Simulation summary

We ran HSE06 on N substituting for O (next to 3 O, 2 Ta and 2 Y) in YTaO4 (P21) (1 in 16) (remark: doubtful) and found that its computed widest gap in the density of states around E_F is 2.492 eV. In experiments on undoped YTaO4 (phase not stated), the optical gap is 5.2 eV (luminescence excitation spectrum). We ran PBE on rhombohedral GaAlO₃ (112̄0) (R3c) (4.9 Å film) and found that its computed band gap E_g is 2.01 eV. Experiment gives GaAlO3 (alloy, R-3c) a band gap of 6.45 eV (film, XPS energy-loss onset).